Simulation summary

CaCrMoO6 [P312], on the lattice of CaTiMoO6
functional: LAK
average DOS within approximately ±0.2 eV of the Fermi level: 0.415 states/eV per atom
spin polarization near E_F: 100 %
maximum local spin moment: 2.139 μB

PdAs₂ [I4/mmm, no. 139], +2.4% (001) biaxial strain
functional: PBE+D3(BJ)
average DOS within approximately ±0.2 eV of the Fermi level: 0.405 states/eV per atom
average Fermi velocity: 7.980 10⁵ m/s
strain energy: 7.835 meV/atom
mean in-plane stress (negative in compression): 2.969 GPa

TaW₆Mo [P2/m, no. 10]
functional: WC
average DOS within approximately ±0.2 eV of the Fermi level: 0.430 states/eV per atom

HfNiGeSi [Pmn21], +1.2% biaxial strain in the (010) plane
functional: AM05
average DOS within approximately ±0.2 eV of the Fermi level: 0.342 states/eV per atom

Co [Fm3̄m, no. 225]
functional: DFT-PBEsol
average DOS within approximately ±0.2 eV of the Fermi level: 1.122 states/eV per atom
average Fermi velocity: 3.857 10⁵ m/s
spin polarization near E_F: -73.34 %
G_VRH: 118.9 GPa
modulus of elasticity (Hill average): 305.6 GPa
single-crystal elastic constant C11: 331.9 GPa
experimental value: Young's modulus 199.7 GPa (β (fcc), 298 K), C11 225 GPa (298 K); Co (ε, hexagonal, P63/mmc): shear modulus 76 GPa

GaAlNSb [R3m], at 8 GPa
functional: PBE+D4
remark: doubtful: the k-mesh, or the interpolation on it, may be too coarse
average DOS within approximately ±0.2 eV of the Fermi level: 0.251 states/eV per atom
average Fermi velocity: 8.714 10⁵ m/s

InGaNAs [P3m1], +2.4% uniaxial strain along [11-20]
functional: DFT-PBEsol
average DOS within approximately ±0.2 eV of the Fermi level: 0.120 states/eV per atom
strain energy: 2.558 meV/atom
σ (uniaxial, tension positive): 1.956 GPa

WC-type NbN [P6̄m2, no. 187], at a pressure of 8 GPa
functional: DFT-PBE
average DOS within approximately ±0.2 eV of the Fermi level: 0.113 states/eV per atom

SrCaAl₄Si₄ [P2/m, no. 10]
functional: DFT-PBEsol
remark: doubtful
average DOS within approximately ±0.2 eV of the Fermi level: 0.116 states/eV per atom

HfTaSnS6 [P3m1], at 2 GPa
functional: DFT-PBE
average DOS within approximately ±0.2 eV of the Fermi level: 0.252 states/eV per atom

Zr2Ti3N5 [C2/m], -1.2% uniaxial strain along [001]
functional: DFT-PBE
average DOS within approximately ±0.2 eV of the Fermi level: 0.417 states/eV per atom
strain energy: 1.697 meV/atom
σ (uniaxial, tension positive): -4.079 GPa

ZrOHCl [Pmm2, no. 25], (001)-plane biaxial strain: +1.6%, cell clamped out of plane
functional: PW91
average DOS within approximately ±0.2 eV of the Fermi level: 0.595 states/eV per atom
average Fermi velocity: 2.080 10⁵ m/s